Computed values

Compound, Space group, Case, lab value, Theory, Remark, Atomic volume [Å³/atom]
NaFeO2, C2/m, -1% biaxial strain in the (100) plane, unstrained NaFeO2 (Pna21): volume 13.60 Å³/atom (diffraction), SevenNet-0+D3(BJ) (machine-learned potential), -, 10.6
SiZr₂GeO₈, Pmm2, at 2 GPa, -, PBE+D3(BJ), -, 10.4
GeSiN₂O, P2₁, -2% uniaxial strain along [010], -, PET-OMAD-S (machine-learned potential), -, 12.7
Co₂NiSi₆, I4/mmm, +2.4% biaxial strain in the (001) plane, -, GFN1-xTB (tight binding), -, 14.2
hcp platinum, -, -, Pt (Fm-3m): volume 15.09 Å³/atom (diffraction), EAM (force field), -, 15.2
MgTe, F-43m, -, MgTe (P63mc): volume 32.42 Å³/atom (diffraction), GGA-PBEsol, doubtful, 33.3
Hf₃VC₄, Pm-3m, -, -, GGA-PBEsol, -, 11.5
Li₃Fe₃TeO₈, R-3m, +0.8% uniaxial strain along [0001], -, GGA-PBEsol, -, 10.4
wurtzite mercuric telluride, -, +2.4% biaxial strain in the (11-20) plane, unstrained HgTe (F-43m): volume 33.50 Å³/atom (diffraction), SevenNet-l3i5 (machine-learned potential), -, 38.0
face-centered cubic erbium metal, -, -, Er (P63/mmc): volume 30.64 Å³/atom (diffraction), PET-OMat-S (machine-learned potential), not the ground state, 30.4
delta-TiCu, P4/mmm, -, volume 14.08 Å³/atom (diffraction), MACE-MPA-0 (machine-learned potential), -, 14.4
NaLaMn₂O₆, P4/mmm, -1.6% uniaxial strain along [110], -, GGA-PBEsol, not the ground state, 10.6
InSc5N6, R32, -, -, GGA-PBE, -, 13.8
Y₃AlN₄, R-3m, -, -, GGA-PBEsol, -, 12.8
InGaAs2, P3m1, -1% biaxial strain in the (0001) plane, -, GGA-PBE, -, 26.3
Ti₃PtSi₄, Pm, +2% uniaxial strain along [001], -, GGA-PBEsol, -, 14.6
Al, Fm-3m, -, volume 16.41 Å³/atom (diffraction), r²SCAN, -, 15.8
RuO2, P42/mnm, -, volume 10.46 Å³/atom (diffraction), GGA-PBE, -, 10.6
HfSnS₄, P2/m, -, -, vdW-DF, -, 25.1
Zr2N2S, P-3m1, +2.4% biaxial strain in the (11-20) plane, unstrained Zr2N2S (P-3m1): volume 14.43 Å³/atom (diffraction), GGA-PBEsol, -, 14.7
PtPd₃, P-6m2, at 2 GPa, -, PET-OMat-S (machine-learned potential), -, 15.2
W₂Mo, P-3m1, -, -, PET-OMAD-S (machine-learned potential), -, 15.6
SiSn, P3m1, +2% biaxial strain in the (11-20) plane, -, GFN1-xTB (tight binding), -, 27.8
ZrVW, Imma, -1% biaxial strain in the (001) plane, -, GGA-PBE, -, 17.5